Calculated properties

Calculations on CsKAcBiTe4 [P2/m] with revPBE0 yield a calculated bandgap energy of 2.6 eV. With MACE-MPA-0 (machine-learned potential), we obtain for Li_Zn (next to 4 Ca and 4 La) in CaLa2Zn3 [P4/mmm] (1 out of 12) an energy of substitution of 0.6 eV. Calculations on CdHgZnSe3 [Cm] with PBEsol yield a formation energy from the elements of -0.5 eV/atom. Calculations on the (110) surface of MnAgAl2 [P4/mmm] (3.9 Å film) with MS-B86bl (remark: doubtful: it includes the strain energy of another functional's geometry) yield a γ_surf of 1.4 J/m^2. Calculations on Mg2In2La2PtLi [P1] with r²SCAN (remark: doubtful: the cell and its end members may not have kept one structure) yield a ΔE_mix vs. Amm2 Mg4La2PtLi and Amm2 In4La2PtLi of -49.47 meV atom⁻¹. With r²SCAN+SOC, we obtain for neutral V_Hf (7-fold site) in Hf5Sn4 [P63/mcm] (36-atom cell, Hf-rich growth conditions) (remark: doubtful: it includes the strain energy of another functional's geometry) a formation enthalpy of 1.9 eV. Calculations on neutral Li_i in Y3CuSiSe7 [P63] (24-atom supercell, elemental reference states) with r²SCAN+D3(BJ) yield a formation enthalpy of 0.6 eV. Calculations on Ni substituting for Si in BaSi2 [P4332] (1 in 16) with r²SCAN yield a calculated gap between the highest occupied and lowest unoccupied levels of 0.000 eV. With PET-OMAD-S (machine-learned potential), we obtain for CaMg5La2 [I4/mmm] a bulk modulus K of 32 GPa. Calculations on neutral Mo_Ta (next to 10 Co, 3 Ni and 3 Ta) in Ta2MoCo8Ni [P3m1] (36-atom host supercell) with HSE06 (remark: doubtful: the cells may be in different spin or electronic states, so their differences needn't come from the stated change) yield an electronic DOS in a window of about ±0.4 eV centered on the Fermi energy of 0.454 states/eV per atom, a spin polarization P close to the Fermi level of -13.36 % and a net spin magnetisation per cell of 47.49 μ_B. Calculations on RuCoPbO6 [P312] with optB86b-vdW yield an electronic DOS in a window of about ±0.4 eV centered on the Fermi energy of 0.570 states/eV per atom, a spin polarization P close to the Fermi level of 12.34 % and a maximum site-projected spin moment of 0.659 μ_B. With MACE-MPA-0 (machine-learned potential), we obtain for a neutral As-on-Li antisite in K2LiAs [Cmcm] (32-atom cell, from the pure elements) (remark: doubtful) a formation enthalpy of 0.2 eV. Calculations on Hg_Al (site 2 of 4) in ordered Ga0.125Al0.875P [P-42m] (1 out of 14) with LDA yield a calculated maximum gap around the Fermi energy of 1.230 eV and a calculated gap between the highest occupied and lowest unoccupied levels of 0.000 eV. With rev-vdW-DF2, we obtain for neutral V_Se (site 3 of 5) in TaSn2SSe5 [Cm] (27-atom supercell, elemental reference states) (remark: doubtful: it includes the strain energy of another functional's geometry) a formation enthalpy of 1.0 eV. With r²SCAN, we obtain for Ti8C4NO3 [R-3m] a unit-cell edge length a of 6.053 Å and a c-axis lattice parameter of 15.02 Å. With r²SCANh, we obtain for K_Cs in Cs2NpBr6 [Fm-3m] (1 out of 8) a net spin magnetisation per cell of 12 μ_B and a maximum site-projected spin moment of 3.114 μ_B. With MACE-MPA-0 (machine-learned potential), we obtain for Hf2RuRh [P4/mmm] a bulk modulus K of 169 GPa. With HSEsol, we obtain for MgAg8Sn2 [C2/m] an electronic DOS in a window of about ±0.4 eV centered on the Fermi energy of 0.231 states/eV per atom. With r²SCAN, we obtain for YHf5In8 [P4/mbm] (far pair) a closest separation of the Y atom pair of 7.276 Å. Calculations on C_N (site 4 of 6) in Sc2In3AlN6 [Pmm2] (1 out of 12) with HSE06 (remark: doubtful: the run may have ended in a false, metastable or unconverged electronic or spin state) yield a calculated gap between the highest occupied and lowest unoccupied levels of 0.000 eV. With r²SCAN+D3(BJ), we obtain for MgB7 [Imma] a calculated maximum gap around the Fermi energy of 1.672 eV and a calculated gap between the highest occupied and lowest unoccupied levels of 1.672 eV. In experiments on it, the band gap is 1.9 eV (single crystal, UV-vis spectroscopy). Calculations on neutral V_Y (site 2 of 2) in MgY3Pd2CuAl2 [Amm2] (36-atom supercell, elemental reference states) with PBEsol yield a formation enthalpy of 3.2 eV. Calculations on VGaF6 [P-1] with r²SCAN yield a maximum site-projected spin moment of 1.860 μ_B. With SevenNet-l3i5 (machine-learned potential), we obtain for W8Ru6CoNi [Cmmm] a formation energy from the elements of 0.0 eV/atom.